Relaxed structures from a DFT study of Ca on Ti's site in Pb2ZrTiO6 (R3m)

They can include metastable forms and reference structures, such as a clean host or a free molecule. Learned potentials proposed many of the starting structures, and made any amorphous part.

A periodic cell (36 O, 12 Pb, 6 Ti and 6 Zr atoms), relaxed in HSE06 with forces of up to 0.11 eV/Å left:
60
Lattice="5.7339 -6.621 -4.7477 -2.867 8.2762 -4.7477 5.7339 6.621 4.7477" pbc="T T T"
O 4.17 2.493 -7.612
Ti 2.958 1.644 -6.222
O 5.793 -1.654 -5.313
O 4.322 0.882 -5.28
O 2.813 3.313 -5.325
O 1.423 5.804 -5.295
O 4.326 5.774 -5.318
O 7.175 5.823 -5.301
Pb 0.143 3.345 -4.752
Pb 5.895 3.297 -4.757
Pb 2.866 8.295 -4.73
Zr 5.722 -0.016 -3.863
Zr 2.966 4.958 -3.857
Zr 8.694 4.964 -3.845
O 7.267 -0.869 -2.88
O 5.891 1.741 -2.875
O 1.394 4.118 -2.889
O 7.117 4.133 -2.873
O 2.817 6.7 -2.87
O 8.595 6.724 -2.853
O 1.478 9.011 -2.858
O 7.195 8.991 -2.87
O 4.186 9.061 -2.867
O 4.205 -0.855 -2.845
O 4.406 4.013 -2.848
Pb 5.806 -3.354 -2.411
Pb 8.453 1.63 -2.431
Pb 2.794 1.692 -2.415
Pb 0.26 6.604 -2.431
Pb 5.954 6.676 -2.445
Ti 8.63 -1.655 -1.474
Ti 2.92 -1.649 -1.474
Ti -0.021 3.304 -1.47
Ti 5.721 3.328 -1.476
Ti 2.938 8.312 -1.465
O 2.834 -0.01 -0.558
O 8.57 -0.003 -0.579
O 1.479 2.509 -0.58
O 7.21 2.51 -0.573
O 5.773 4.942 -0.554
O 1.474 7.435 -0.562
O 7.212 7.424 -0.565
O 4.318 12.393 -0.567
O 4.359 2.445 -0.546
O 10.114 2.459 -0.515
O 4.313 7.476 -0.544
O 2.817 9.916 -0.535
Pb 0.006 0.035 0
Pb 2.835 4.974 0.01
Pb 8.54 4.963 0.015
Zr 2.884 1.661 0.888
Zr 8.602 1.659 0.891
Zr 5.721 6.649 0.878
O 2.857 3.41 1.879
O 8.606 3.4 1.885
O 4.244 5.721 1.887
O 7.215 5.69 1.869
O 5.854 8.374 1.893
O 4.421 10.674 1.91
Pb 5.794 3.45 2.334

A periodic cell (1 Ca, 36 O, 12 Pb, 5 Ti and 6 Zr atoms, charge +2), relaxed in DD-RSH-CAM with forces of up to 0.13 eV/Å left:
60
Lattice="5.7339 -6.621 -4.7477 -2.867 8.2762 -4.7477 5.7339 6.621 4.7477" pbc="T T T"
O 4.451 2.092 -7.846
Ca 2.906 1.719 -6.179
O 7.149 5.651 -5.394
O 4.367 0.349 -5.287
O 4.288 6.003 -5.325
O 5.842 -1.843 -5.155
O 1.449 5.827 -5.238
O 3.223 3.457 -4.912
Pb 3.168 -1.68 -4.779
Pb 5.564 3.625 -4.773
Zr 5.768 0.138 -3.848
Zr 2.731 5.019 -3.842
O 7.25 7.278 -3.197
O 7.265 8.695 -3.177
O 7.251 -0.931 -2.9
O 5.551 1.898 -2.873
O 2.651 6.852 -2.859
O 4.58 8.603 -2.866
O 1.738 9.298 -2.851
O 4.369 -1.021 -2.837
O 1.366 4.029 -2.753
O 7.183 4.111 -2.784
O 4.612 4.836 -2.844
Pb 5.902 -2.942 -2.513
Pb 8.835 1.66 -2.451
Pb -0.069 6.513 -2.461
Pb 3.028 1.624 -2.386
Pb 5.416 6.678 -2.168
Ti 2.882 -1.734 -1.47
Ti 8.637 -1.57 -1.494
Ti 2.711 8.209 -1.517
Ti 0.074 3.316 -1.443
Ti 5.883 3.341 -1.442
O 3.051 0.014 -0.662
O 8.648 0.063 -0.722
O 4.272 2.626 -0.652
O 1.388 2.295 -0.58
O 4.079 7.231 -0.57
O 1.356 7.536 -0.559
O 6.696 7.517 -0.574
O 9.998 2.503 -0.544
O 5.792 4.948 -0.489
O 3.098 9.879 -0.52
O 7.082 2.417 -0.44
O 4.323 12.592 -0.389
Pb 0.327 0.08 -0.297
Pb 5.784 -0.11 -0.08
Pb 2.875 4.941 -0.025
Pb 5.715 9.763 0.004
Zr 2.866 11.389 0.705
Zr 8.584 1.671 0.817
Zr 2.955 1.623 0.85
Zr 5.822 6.517 0.961
O 2.809 3.334 1.869
O 4.233 5.609 1.859
O 5.502 8.34 1.875
O 8.611 3.267 2.024
O 7.323 5.755 1.973
O 4.36 10.891 1.965
Pb 5.536 3.361 2.199

A periodic cell (1 Ca, 36 O, 12 Pb, 5 Ti and 6 Zr atoms, charge -1, net moment 1 μB), relaxed in DD-RSH-CAM with forces of up to 0.14 eV/Å left:
60
Lattice="5.7339 -6.621 -4.7477 -2.867 8.2762 -4.7477 5.7339 6.621 4.7477" pbc="T T T"
Pb 2.858 1.665 -9.479
O 3.341 0.01 -7.793
O 4.043 2.801 -7.837
Pb 2.941 4.936 -7.132
Ca 2.892 1.667 -6.235
O 4.74 0.862 -5.357
O 5.647 -1.7 -5.293
O 4.332 5.801 -5.312
O 7.203 5.878 -5.3
O 1.417 6.045 -5.263
O 2.602 3.616 -5.229
Pb 0.106 3.465 -4.771
Pb 5.855 3.236 -4.738
Pb 2.805 8.263 -4.736
Zr 8.643 4.895 -3.888
Zr 2.984 5.034 -3.855
Zr 5.722 -0.07 -3.823
O 6.992 8.791 -3.016
O 7.256 -0.956 -2.883
O 4.115 -0.771 -2.878
O 5.924 1.732 -2.92
O 0.203 1.815 -2.884
O 7.053 4.187 -2.856
O 1.194 4.501 -2.887
O 3.033 6.815 -2.887
O 1.299 8.812 -2.877
O 4.079 9.213 -2.881
O 4.338 4.006 -2.83
Pb 2.825 1.64 -2.376
Pb 8.45 1.617 -2.419
Pb 5.789 6.695 -2.378
Pb 0.047 6.534 -2.296
Ti 2.882 -1.647 -1.498
Ti 8.63 -1.638 -1.49
Ti -0.077 3.277 -1.473
Ti 5.697 3.345 -1.482
Ti 2.902 8.233 -1.489
O 1.525 2.631 -0.701
O 2.693 0.035 -0.644
O 8.465 0.022 -0.64
O 4.346 2.345 -0.617
O 7.206 2.55 -0.619
O 1.617 7.252 -0.571
O 4.345 7.513 -0.577
O 2.686 9.884 -0.572
O 4.378 12.222 -0.645
O 10.115 2.393 -0.538
O 5.594 4.833 -0.478
O 7.066 7.073 -0.517
Pb 2.873 4.996 0.012
Pb 8.469 4.984 0.017
Zr 2.87 1.694 0.855
Zr 8.529 1.667 0.861
Zr 5.712 6.679 0.923
O 2.939 3.403 1.891
O 8.693 3.399 1.873
O 7.134 5.599 1.884
O 4.155 5.787 1.887
O 4.337 10.553 1.882
Pb 5.782 3.407 2.332
